Computed values

tetragonal Ir$_{2}$PdGa (P4/mmm) (in the unit cell of Ir$_{2}$NiGa) was studied in HSE06, where its average DOS within approximately ±0.2 eV of the Fermi level equals 0.447 states/eV per atom and its average v$_{F}$ equals 4.963 10⁵ m/s.
Within r2SCAN, tetragonal MgHg$_{4}$Se$_{4}$Te (I$\bar{4}$m2) ((001)-plane biaxial strain: +2.4%) is found to have an average volume per atom of 30.3 Å³/atom.
Within r2SCAN+D4, rock-salt ZnO (Fm-3m) (-1% uniaxial strain along [111]) is found to have a strain energy E$_{s}$ of 0.743 meV atom⁻¹ and a uniaxial stress (+ tensile, − compressive) of -2.456 GPa.
CsKNa3H5 (Cm) was studied in LDA, where its formation energy from the elements equals -0.12 eV/atom.
Within MACE-MPA-0 (machine-learned potential), monoclinic Na$_{2}$Cu$_{2}$TiTe$_{4}$ (C2/m) is found to have a wavenumber of the lowest-lying optical phonon at the Brillouin zone centre (negative if imaginary) of 31.45 cm⁻¹.
Within PBEsol, Cd3MgSeTe3 (R3m) is found to have a formation energy from the elements of -0.54 eV/atom.
tetragonal BaAcGaO$_{4}$ (I4mm) was studied in r2SCAN+D3(BJ), where its ε(0) equals 22.8.
cubic MgTiRhGa (F$\bar{4}$3m) was studied in HSE06, where its m$_{e}$* equals 1.30 m_e.
tetragonal AgCuTl$_{2}$S$_{4}$ (I$\bar{4}$2m) ((001)-plane biaxial strain: +3.6%) was studied in LDA, where its wavenumber of the lowest-lying optical phonon at the Brillouin zone centre (negative if imaginary) equals 43.96 cm⁻¹.
Within AM05, tetragonal CaZnSiTe$_{4}$ (I$\bar{4}$) is found to have a theoretical band gap of 1.60 eV.
tetragonal WRu$_{2}$Pd (P4/mmm) was studied in SevenNet-0 (machine-learned potential), where its C$_{44}$ equals 110.5 GPa, its Poisson's ratio (Voigt–Reuss–Hill average) equals 0.392, its polycrystalline longitudinal sound velocity equals 5.333 km/s, its polycrystalline shear wave velocity equals 2.251 km/s and its elastic-constant Debye temperature T$_{D}$ equals 309.2 K.
trigonal Si$_{7}$C$_{5}$ (P31m) was studied in Tersoff (force field), where its average volume per atom equals 11.5 Å³/atom.
Within rVV10, PbMgSSe (P63mc) (at 1 GPa) is found to have a theoretical minimum direct energy gap of 1.831 eV.
Y2ScAlS6 (R3) was studied in r2SCAN+D3(BJ), where its formation energy from the elements equals -2.10 eV/atom.
Within DD-r2SCANH, monoclinic Cs$_{2}$BaCa$_{2}$Se$_{4}$ (C2/m) is found to have a theoretical band gap of 3.91 eV.
Within LDA, B2 RuAl (Pm-3m) is found to have an average volume per atom of 12.9 Å³/atom. Measurements on it find a volume of 13.39 Å³/atom (diffraction).